With PBEsol, we obtain for KZnF₃ [Pm-3m, cubic] (with the lattice vectors of KCdF₃) a theoretical min. direct gap of 3.754 eV.
With LDA, we obtain for an isolated sheet of MoReS₄ (ε_biax = -1.6% in plane) a DOS within ~0.2 eV of E_F of 0.452 states/eV per atom, an energy relative to the unstrained structure of 5.820 meV per atom and an average in-plane stress (tensile positive) of -2.226 N/m.
Calculations on face-centered cubic Ru with LDA yield a c44 of 286.5 GPa, a Hill-averaged Poisson ratio of 0.254, a longitudinal wave velocity of the polycrystalline aggregate of 7.163 km s⁻¹, a polycrystalline shear wave velocity of 4.116 km s⁻¹ and a Debye temperature from elastic constants of 575.6 K. When Ru (A3, P63/mmc) is measured, the Debye temperature is 580 K. When Ru (P63/mmc) is measured, the transverse speed of sound is 3668 m/s (polycrystal, 293 K). When Ru (hcp, P63/mmc) is measured, the Poisson's ratio is 0.25 and the longitudinal speed of sound is 6534 m/s.
With LDA, we obtain for berlinite (AlPO₄) ([11-20] axis strained uniaxially by -1.5%) a mean atomic volume of 12 Å3/atom. When unstrained AlPO4 (P3121) is measured, the volume is 12.86 Å³/atom (diffraction).
Calculations on CSiO4 [Cmmm] with r2SCAN (remark: doubtful: it includes the strain energy of another functional's geometry) yield a formation enthalpy of -0.9 eV per atom.
With PET-OMat-S (machine-learned potential), we obtain for Ga₃AlN₂P₂ [P3m1, trigonal] (remark: without LO-TO splitting) a highest-frequency Γ mode without LO–TO splitting of 667 cm⁻¹.
Calculations on anti-CdCl2-type Cs2O [R-3m] (at 0.5 GPa) with PBE+D3 yield a mean atomic volume of 34 Å3/atom. In the lab, Cs2O (R-3m) at ambient pressure shows a volume of 33.10 Å³/atom (diffraction).
With PET-OMat-S (machine-learned potential), we obtain for Co2Ru3Al5 [Cmmm] a formation enthalpy of -0.6 eV per atom.
Calculations on GeSi3 [Pmn21] with r2SCAN yield a theoretical bandgap of 0.6 eV.
Calculations on NaTa3O8 [Pmmn] (+2.4% uniaxial strain along [010]) with PBEsol yield an energy relative to the unstrained structure of 2.641 meV per atom and a uniaxial stress σ (positive in tension) of 2.622 GPa.
Calculations on Ag2ZnSnS4 [I-42m] (+3.6% shear strain between [110] and [001]) with SevenNet-l3i5+D3(BJ) (machine-learned potential) (remark: without LO-TO splitting) yield a highest-frequency Γ mode without LO–TO splitting of 324 cm⁻¹.
With LDA, we obtain for MoCoAl₁₀ [R-3, rhombohedral] ([1-100] axis strained uniaxially by -1.5%) a unit-cell parameter c of 25.75 Å, a mass per unit volume of 4.068 g cm⁻³, a mean nearest-neighbor separation of 2.636 Å, a shortest Mo–X distance (X in the first shell) of 2.693 Å, a maximum first-shell bond length around molybdenum of 2.809 Å and an average transverse strain of 0.485 %.